DFT results

* defect chalcopyrite HgIn2Te4: DFT (PBEsol) Θ_D (elastic) 151.4 K
* HfTi3C4 [Pm-3m]: r2SCAN meta-GGA (remark: doubtful: it includes the strain energy of another functional's geometry) mixing energy relative to TiC and HfC in the Fm-3m structure 51.11 meV atom⁻¹
* fcc Au, at 4 GPa: r2SCAN meta-GGA electron-phonon coupling strength λ 0.180, conduction-electron mean free path at 300 K 35.72 nm; vs experimental value: Au (Fm-3m) at ambient pressure: electron–phonon coupling constant = 0.13 (femtosecond pump-probe reflectivity)
* Sc4SbP3 [No. 221]: DFT (PBEsol) formation energy per atom -1.31 eV/atom
* hexagonal ZnS, at 7.5 GPa: DFT (PBE) calculated E_g (direct) 2.472 eV; vs experimental value: ZnS (2H, P63mc) at ambient pressure: band gap = 3.91 eV (2 K, gap at Gamma)
* In2BP3 [No. 119]: DFT (PBE) (remark: without LO-TO splitting) maximum zone-center phonon frequency (no LO-TO splitting) 596 1/cm
* B2 CoAl [Pm-3m]: DFT (PBEsol) electron-phonon resistivity at 300 K 3.8 micro-ohm cm; vs experimental value: resistivity = 14 μΩ cm (295 K)
* NaInO2 (sodium indium oxide) [No. 166]: DFT (PBEsol) atomic volume 15.2 Å^3/atom